Calculated properties

Calculations on Li3Au (#225) with DFT (PBEsol) (remark: without LO-TO splitting) yield a highest optical phonon frequency at Γ of 378 1/cm. Calculations on WO3 (Pm-3m) with HSE06@PBE yield a computed E_g^dir of 3.157 eV. As measured, WO3 (P21/c) has a smallest direct gap of 3.5 eV (direct optical gap, photoelectrochemical). Calculations on MgZnO2 (#156) (P3m1-type order, 50% pairs of dissimilar atoms) with DFT (LDA) yield an E_rel (reference: P3m1 ordering, 17% unlike pairs) of -5.163 meV/atom. Calculations on ZnGePAs (#24) (under uniaxial strain of +2% in the [010] direction) with DFT (PBE) yield a cell parameter a of 5.563 angstrom, a b-axis length of 5.756 angstrom, a c of 11.05 angstrom, a calculated density of 4.577 g/cm³, an average nearest-neighbor distance ⟨d_NN⟩ of 2.410 angstrom and a minimum first-shell distance around Ge of 2.384 angstrom. With PBE+D3(BJ), we obtain for CuSnO2 (#99) a calculated density of 5.831 g/cm³, an average nearest-neighbor distance ⟨d_NN⟩ of 2.032 angstrom, a cell parameter a of 3.848 angstrom, a c of 4.121 angstrom and an average nearest-neighbor distance at the 4-coordinate Cu site of 1.955 angstrom. Calculations on SnCd3Se2Te2 (#99) (under uniaxial strain of -0.8% in the [110] direction) with rev-vdW-DF2 yield a DOS within ~0.2 eV of E_F of 0.270 states/eV per atom, a strain energy of 0.539 meV/atom and a uniaxial stress σ (positive in tension) of -0.713 GPa. With RPBE, we obtain for HfTi3O8 (#156) (remark: doubtful: it includes the strain energy of another functional's geometry) an enthalpy of formation of -2.97 eV atom⁻¹. Calculations on BaHgS2 (#166) with DFT (PBEsol) yield a volume of 37.8 Å³/atom. Experiment gives BaHgS2 (Pmc21) a volume of 27.86 Å³/atom (296 K, diffraction). With DFT (PBEsol), we obtain for a sheet of GeCrTe3 a VBM depth below vacuum of 4.87 eV. Calculations on a 2D sheet of In2Ga2SSe3 (both in-plane lattice constants changed by -0.75%) with HSE06@PBE yield a computed VBM–CBM gap of 2.70 eV. Calculations on rock salt LaN (#225) (under uniaxial strain of +1.2% in the [001] direction) with DFT (PBEsol) yield a volume of 18.2 Å³/atom. Experimentally, unstrained LaN (Fm-3m) has a volume of 18.30 Å³/atom (diffraction). With PBE+D3(BJ), we obtain for TiMoSe2S2 (#187) ((0001) in-plane biaxial strain of -1%) a computed VBM–CBM gap of 0.00 eV.